Simulation summary

Calculations on Ba4SiGe3N8 [P-4] with r2SCAN50 yield a median energy of the optical transitions of 11.14 eV.
Calculations on Pb substituting for Bi (site 2 of 2) in SrBi2HfO6 [R3] (1 in 6) with revTPSS (remark: doubtful: the moment doesn't fit the electron count, so bands are partly filled on this k-mesh) yield a calculated widest gap near the Fermi level of 2.530 eV and a calculated gap between filled and empty levels of 0.000 eV.
With r²SCAN, we obtain for the (111) surface of Co8N [Fm-3m] (16.4 Å film) (remark: doubtful: it includes the strain energy of another functional's geometry) a surface energy of 2.3 J/m2.
With HSE06, we obtain for an As-on-Te substitution (AsTe) in beryllium copper tin telluride (BeCu2SnTe4) [I-4] (on 1 of 16 sublattice sites) (remark: doubtful: it includes the strain energy of another functional's geometry) a substitution energy of 1.1 eV.
With HSEsol, we obtain for nickel titanium silicide (Ni6TiSi4) [P-6m2] a volume of 11 Å³/atom.
Calculations on indium gold antimonide (InAu2Sb) [P4/mmm] with PET-MAD-S 1.6 (machine-learned potential) yield a formation energy of -0.1 eV/atom.
Calculations on the (001) face of Ta5Mo2 intermetallic [C2/m] (21.5 Å slab) with optB88-vdW yield a work function of 4.0 eV.
With r²SCAN, we obtain for a Sn-on-Ge substitution (SnGe) (next to 3 Cu and 6 Sc) in scandium copper germanide (ScCuGe) [P31m] (on 1 of 9 sublattice sites) a density of states within about 0.4 eV of the Fermi level of 0.201 states/eV per atom.
Calculations on neutral interstitial N (N_i) in Zr3Co2Zn intermetallic [P4/mmm] (24-atom supercell, referenced to the pure elements) with SevenNet-l3i5 (machine-learned potential) yield a formation energy of -2.2 eV.
With SevenNet-0 (machine-learned potential), we obtain for a Ni-on-Pt substitution (NiPt) (site 2 of 4) in CaY3Pt8 intermetallic [P3m1] (on 1 of 24 sublattice sites) a substitution energy of 0.8 eV.
Calculations on B2 TaRu with SevenNet-0 (machine-learned potential) yield a volume of 16 Å³/atom. Experimentally, it has a volume of 16.19 Å³/atom (diffraction).
With r²SCAN, we obtain for a neutral Au-site vacancy (VAu) in Ca2PdAu intermetallic [P4/mmm] (32-atom supercell, referenced to the pure elements) a formation energy of 1.4 eV.
With r2SCAN+SOC, we obtain for a Se-on-S substitution (SeS) in lanthanum bismuth sulfide (La2BiS) [R-3m] (with 25% selenium) a density of states within about 0.4 eV of the Fermi level of 0.466 states/eV per atom.
Calculations on an In-on-Cu substitution (InCu) in calcium copper oxide (Ca2CuO3) [Immm] (on 1 of 5 sublattice sites) with vdW-DF3-opt1 yield a density of states within about 0.4 eV of the Fermi level of 0.167 states/eV per atom.
Calculations on Mo6Cr7 intermetallic [R-3m] with GGA-PBEsol yield a calculated band gap of 0.0 eV.
With r²SCAN, we obtain for a Cl-on-S substitution (ClS) (8-fold site) in cesium copper sulfide (CsCu4S3) [P4/mmm] (with 8.33% chlorine) a lattice constant a of 3.966 Å, a lattice constant c of 9.846 Å, a mean distance from the doped site to its 8 nearest neighbours of 2.820 Å and a change in volume per atom of 2.659 %.
Calculations on manganese rhodium silicide (MnRhSi) [Pnma] with GGA-PBEsol yield a density of states within about 0.4 eV of the Fermi level of 0.585 states/eV per atom, a spin polarisation near the Fermi level of -28.30 % and a largest spin moment on one atom of 3.225 μB.
Calculations on the (110) surface of Pd2InAl [P4/mmm] (8.6 Å film) with r2SCAN+SOC (remark: doubtful: it includes the strain energy of another functional's geometry) yield a surface energy of 1.1 J/m2.
With r2SCAN+D4, we obtain for a sheet of GaAlSe3 [C2/m] (1 layer) an electron affinity of 4.3 eV.
With HSE06, we obtain for a (110)-cut slab of Sn (approximately 8 Å thick, with Si on the outermost Sn sites) a calculated band gap of 0.0 eV.
Calculations on a Sn-on-Ge substitution (SnGe) in tantalum germanide (TaGe) [P213] (on 1 of 16 sublattice sites) with LDA (remark: doubtful: it includes the strain energy of another functional's geometry) yield a substitution energy of 0.9 eV.
Calculations on the (010) face of Ca2Ga3Al intermetallic [Cm] (6.7 Å slab) with GGA-PBEsol yield a work function of 3.8 eV.
Calculations on a Re-on-vanadium substitution (Re_V) in scheelite ScVO4 (on 1 of 8 sublattice sites) with HSE06 (remark: doubtful: two programs disagree under PBEsol) yield a substitution energy of 4.4 eV.
With SevenNet-0 (machine-learned potential), we obtain for Sr substituting for Mg in Ca2MgRuO6 [C2/m] (1 in 4) a substitution energy of 0.9 eV.
With r²SCAN, we obtain for a Ga-on-Ge substitution (GaGe) in barium iridium platinum germanide (Ba2IrPtGe) [P4/nmm] (with 25% gallium) a density of states within about 0.4 eV of the Fermi level of 0.347 states/eV per atom.
With r²SCAN, we obtain for a neutral In-site vacancy (VIn) (site 1 of 4) in IrIn5 intermetallic [Pmma] (24 atoms/cell) (remark: doubtful: the result may have an error that comes from the set-up or the analysis) a mean outward shift of the defect site's first shell of neighbours of 0.134 Å.
With WC, we obtain for a (100)-cut slab of Sc5SiSe4 (around 9 Å thick, {310} surface in the parent cubic setting, substitutional S on the outermost Se sites) a work function of 2.8 eV.
With r²SCAN, we obtain for niobium tungsten molybdenum selenide (Nb2WMoSe8) [P3m1] a density of states within about 0.4 eV of the Fermi level of 0.378 states/eV per atom.
With PBEsol+DMFT, we obtain for TlFeBr3 [Pnma] a largest lasting moment of a d shell in the paramagnet of 3.882 μB and a largest instantaneous moment of a d shell of 3.898 μB.
Calculations on the (11-20) surface of HfTi2C2 [R-3m] (7.9 Å film) with SOGGA (remark: doubtful: it includes the strain energy of another functional's geometry) yield a surface energy of 3.1 J/m2.
With GGA-PBEsol, we obtain for Mn3Pt12Sn intermetallic [P4/mmm] a lattice constant a of 3.905 Å and a lattice constant c of 15.65 Å.
With r2SCAN+rVV10, we obtain for Ir substituting for Zr in reidite (ZrSiO4) [I41/a] (1 in 8) a net spin moment of the cell of 1 μB and a largest spin moment on one atom of 0.555 μB.